orthorhombic Al1 As2 Ga3 P2 (Amm2), -1.2% axial strain in the [010] direction
functional: DFT (PBE)
calculated smallest direct gap: 1.003 eV

tetragonal Mo1 O6 W1 (P4cc), (001) biaxial strain, ε = +0.5%
functional: DFT (PBE)
volume: 13.9 Å³ per atom

Mg3FeNi8O16 (R3m)
functional: PBE+U
energy of formation: -1.51 eV per atom

rhombohedral As1 Ga1 P2 Se6 (R3)
functional: rVV10
lattice constant a: 6.741 Å
lattice constant c: 19.95 Å
density: 4.317 g/cm³
mean distance to the nearest neighbour: 2.389 Å

monoclinic Ag2 Ga1 In1 O4 (C2/m)
functional: MACE-MPA-0 (machine-learned potential)
remark: without LO-TO splitting
top optical phonon: 568 cm⁻¹

orthorhombic Al4 As1 P3 (Amm2)
functional: PET-OMat-S (machine-learned potential)
elastic Debye temperature: 487.6 K

tetragonal O6 Pb2 Sn1 Ti1 (P4/mmm), at 6 gigapascals
functional: DFT (PBEsol)
lattice constant a: 3.967 Å
lattice constant c: 7.886 Å
density: 9.058 g/cm³
mean distance to the nearest neighbour: 2.110 Å
shortest distance from Pb to its first shell of neighbours: 2.744 Å
longest distance from Pb to its first shell of neighbours: 2.850 Å

tetragonal Fe2 Pd3 Pt3 (P-4m2)
functional: DFT (PBE)
calculated band gap: 0.00 eV

monoclinic Co2 Cu1 Ru1 (Cm), (100) biaxial strain, ε = -1.5%
functional: DFT (PBEsol)
density of states within about 0.2 eV of the Fermi level: 1.221 states/eV per atom
mean Fermi velocity: 2.431 10⁵ m/s
spin polarisation near the Fermi level: -26.72 %
largest spin moment on one atom: 1.587 μB

orthorhombic Cd3 Ge2 Pt3 (Pmm2)
functional: DFT (PBEsol)
remark: doubtful
density of states within about 0.2 eV of the Fermi level: 0.304 states/eV per atom

tetragonal Al1 C2 Ga1 Ti6 (P4/mmm)
functional: PET-OMat-S (machine-learned potential)
elastic constant C44: 80.68 GPa

cubic indium germanate (Fd-3m), (001) biaxial strain, ε = +1.2%
functional: DFT (PBEsol)
volume: 10.8 Å³ per atom
expt.: unstrained In2Ge2O7 (C2/m): volume = 12.54 Å³/atom (diffraction)

WP (P-6m2)
functional: rVV10
volume: 15.0 Å³ per atom
expt.: WP (Pnma): volume = 14.39 Å³/atom (diffraction)

monoclinic Co1 Li2 O4 Rh1 (C2/m), (100) biaxial strain, ε = -0.5%
functional: DFT (PBE)
longest distance from Li to its first shell of neighbours: 2.270 Å
strain normal to the (100) plane: 0.349 %

monoclinic Pb2 S1 Se2 Zn1 (Cm)
functional: MACE-MPA-0 (machine-learned potential)
shear modulus (Hill average): 6.60 GPa
Young's modulus (Hill average): 16.67 GPa
Poisson's ratio (Hill average): 0.263
longitudinal speed of sound in a polycrystal: 1.794 km/s
transverse speed of sound in a polycrystal: 1.017 km/s
elastic Debye temperature: 109.5 K

trigonal Cd2 Mg1 S4 Zn1 (P3m1), P3m1 ordering, 40% unlike pairs
functional: DFT (PBEsol)
volume: 22.7 Å³ per atom

monoclinic Ge1 Si7 (Pm), at the lattice parameters of SnSi7
functional: DFT (PBE)
mean distance to the nearest neighbour: 2.419 Å
mean distance from the Ge site to its 4 nearest neighbours: 2.459 Å

trigonal S3 Te1 Zr2 (P3m1)
functional: PBE+D3(BJ)
density of states within about 0.2 eV of the Fermi level: 0.496 states/eV per atom

monoclinic Ge5 Si9 (C2), (001) biaxial strain, ε = +1.6%
functional: HSE06@PBE
calculated band gap: 0.92 eV

rhombohedral C5 V1 Zr4 (R-3m), +1.5% (0001) biaxial strain, out-of-plane dimension fixed
functional: DFT (PBEsol)
mean distance to the nearest neighbour: 2.294 Å
shortest distance from V to its first shell of neighbours: 2.202 Å
longest distance from V to its first shell of neighbours: 2.202 Å

cooperite (platinum(II) sulfide), (001) biaxial strain, ε = +1.5%
functional: DFT (PBE)
lowest optical phonon at the zone centre (negative if imaginary): 103.2 cm⁻¹

SnSi5C6 (P3m1), at 15 GPa
functional: DFT (PBEsol)
calculated band gap: 0.61 eV

wurtzite zinc sulfide, +1.5% (10-10) biaxial strain, out-of-plane dimension fixed
functional: HSE06@PBE
calculated smallest direct gap: 3.250 eV
expt.: unstrained ZnS (2H, P63mc): band gap = 3.91 eV (2 K, gap at Gamma)

monoclinic hafnium titanate (C2/m)
functional: DFT (r2SCAN)
calculated band gap: 3.18 eV
expt.: HfTiO4 (orthorhombic, Pbcn): optical gap = 3.42 eV (film, as deposited, indirect allowed transition, XPS Hf:Ti 0.48:0.52, optical absorption)